Simulation summary

According to r2SCAN+rVV10, cubic Cs$_3$Sb has a modulus of elasticity in shear of 6 GPa and a modulus of elasticity of 15 GPa.

According to r2SCAN+rVV10, IrInFeS$_5$ (space group P2/m) has a computed VBM–CBM gap of 0.55 eV.

According to r²SCAN, In$_3$Ir$_{12}$TaB$_2$ (space group P$\bar{4}$m2) has a modulus of elasticity in shear of 130 GPa and a modulus of elasticity of 338 GPa.

According to r²SCAN, AlNb$_3$ (space group P4/mmm) has a heat of formation of -0.20 eV per atom. In the lab, AlNb3 (Pm-3n) shows a formation enthalpy of -77 kJ/mol (powder, 298 K, Knudsen effusion vapour pressure).

According to r²SCAN, cubic AlLiK$_2$H$_6$ (remark: the crystal is unstable) has a ΔE for H$_2$ release of 1.01 eV per molecule.

At the r²SCAN level, Ce2MnSe4 (space group P21) shows a density of 5.57 g/cm³ and an E$_{coh}$ of 4.83 eV per atom.

At the r2SCAN+rVV10 level, NiLa$_4$Sb$_5$ (space group P4/nmm) (without spin polarization) shows a heat of formation of -1.22 eV per atom.

According to r²SCAN, Os$_3$RuO$_8$ (space group Immm) has a heat of formation of -1.10 eV per atom.

According to LAK, BaSi$_2$ (space group Pbcm) has a density of 3.30 g/cm³ and an energy relative to the most stable decomposition products of 40 meV atom⁻¹. As measured, BaSi2 (orthorhombic BaSi2 type, Pnma) has a density of 3.54 g/cm³.

At the r²SCAN level, Pd$_2$ZnSiO$_5$ (space group P2/m) shows a computed VBM–CBM gap of 0.00 eV.

At the r²SCAN level, Mg3CoU2Ru3SbO20 (space group Cmm2) shows a density of 6.69 g/cm³ and an E$_{coh}$ of 5.44 eV per atom.

At the r²SCAN level, ScNi3H (space group Pm-3m) shows a spin polarization of the current (negative for minority spin) of 0.00 %.

At the r²SCAN level, PdCoSr (space group C2/m) shows a density of 6.50 g/cm³, an energy relative to the most stable decomposition products of 40 meV atom⁻¹, an E$_{coh}$ of 3.90 eV per atom and a density of states at the Fermi energy of 0.45 per eV per atom.

According to r²SCAN, V3CoNi2Si3 (space group Amm2) has a density of 6.29 g/cm³, an energy relative to the most stable decomposition products of 16 meV atom⁻¹, an E$_{coh}$ of 5.25 eV per atom and a density of states at the Fermi energy of 0.57 per eV per atom.

According to HSE, Ir$_2$RhS$_4$ (space group Fd$\bar{3}$m) has a computed direct gap E$_g$^dir of 0.80 eV.

At the r²SCAN level, In$_2$Ni$_9$V (space group P4/mmm) shows an average volume per atom of 12.1 Å3/atom.